Calculations on monoclinic La₂MgTiO₆ [#14] (with r2SCAN cell and atomic positions) with LC-ωPBE yield a calculated band gap of 10.37 eV.

As measured, Er2S3 (P21/m) has a band gap of 2.58 eV (monoclinic, single crystal). With r²SCAN0, we obtain for D-type Er₂S₃ (remark: 4f levels left out) a calculated band gap of 3.23 eV.

Calculations on α-B₆O with r²SCANh yield a calculated band gap of 2.73 eV.

In experiments on OsSb2 (Pnnm), the optical gap is 0.21 eV (at 298 K, by diffuse reflectance). Calculations on orthorhombic OsSb₂ [#58] with PBE0 yield a calculated band gap of 1.47 eV.

When LiB3O5 (Pna21) is measured, the optical gap is 8.0 eV (single crystal, absorption edge at 155 nm). Calculations on LBO (LiB₃O₅) (with r2SCAN cell and atomic positions) with HISS yield a calculated band gap of 9.36 eV.

Calculations on orthorhombic Na₃VB₆O₁₃ [#19] with r²SCAN+D4 yield a calculated band gap of 3.84 eV.

Experimentally, YFeO3 (Pnma) has a band gap of 2.6 eV (n-type). With G₀W₀@HSE06 with spin-orbit coupling, we obtain for orthoferrite YFeO₃ (at the r2SCAN+U geometry) a calculated band gap of 4.35 eV.

Experimentally, Y2O3 (Ia-3) has a band gap of 5.5 eV (bixbyite). Calculations on cubic Y2O3 [Ia-3] with vdW-DF-cx yield a calculated band gap of 4.20 eV.

With BEEF-vdW, we obtain for YCl3 [C2/m] a calculated band gap of 4.81 eV.

Experimentally, Li2IrO3 (C2/m) has a band gap of 0.34 eV (optical conductivity onset). With PBE0, we obtain for honeycomb Li₂IrO₃ a calculated band gap of 2.34 eV.

With GGA-PBE, we obtain for monoclinic BeAl₆O₁₀ [#14] a calculated band gap of 5.21 eV.

Experiment gives BiTeCl (P63mc) a band gap of 0.7 eV (polar hexagonal layered, optical spectroscopy). Calculations on BiTeCl [P63mc] (on the r2SCAN+rVV10 structure) with G₀W₀@r²SCAN yield a calculated band gap of 2.13 eV.

With HSE06 with spin-orbit coupling, we obtain for monoclinic Pb₇O₄(BO₃)Br₃ [#15] (with r2SCAN cell and atomic positions) a calculated band gap of 2.64 eV.

With DD-r²SCANH with spin-orbit coupling, we obtain for NaLuS2 [R-3m] (on the r2SCAN structure) a calculated band gap of 3.90 eV.

Calculations on orthorhombic BaLa₂In₂S₇ [#55] with optB86b-vdW yield a calculated band gap of 1.20 eV.

When Tl2S (R3) is measured, the band gap is 1.12 eV (anti-CdI2-type superstructure, optical absorption). Calculations on rhombohedral Tl₂S [#146] with r²SCAN+rVV10 yield a calculated band gap of 1.16 eV.

With HSE06+D3, we obtain for monoclinic K₃CdB₅O₁₀ [#14] a calculated band gap of 5.75 eV.

Measurements on Zr3N4 (I-43d) find a band gap of 1.6 eV (cubic Th3P4 type, direct; spectroscopy combined with theory, soft X-ray spectroscopy). Calculations on c-Zr3N4 [I-43d] (on the r2SCAN structure) with G₀W₀@r²SCAN yield a calculated band gap of 1.47 eV.

Calculations on alpha-MnMoO₄ [#12] with rVV10 yield a calculated band gap of 1.18 eV.

With B3LYP, we obtain for tetragonal ADA (NH₆AsO₄) a calculated band gap of 6.36 eV.

In experiments on MnBr2 (P-3m1), the band gap is 5.1 eV (film, 2 layers, 1.7 K, scanning tunnelling spectroscopy). With PBE+U, we obtain for trigonal MnBr₂ [#164] a calculated band gap of 3.39 eV.

In experiments on BiI3 (R-3), the band gap is 1.67 eV. With r²SCAN0, we obtain for rhombohedral BiI₃ a calculated band gap of 4.03 eV.

With PBE0, we obtain for KV2O4(IO3)3 [Ima2] a calculated band gap of 3.66 eV.

Measurements on Pb2NbO2(SeO3)2Cl (monoclinic) find a band gap of 3.67 eV. Calculations on monoclinic Pb₂NbO₂(SeO₃)₂Cl [#4] (with r2SCAN cell and atomic positions) with G₀W₀@HSE06 yield a calculated band gap of 4.72 eV.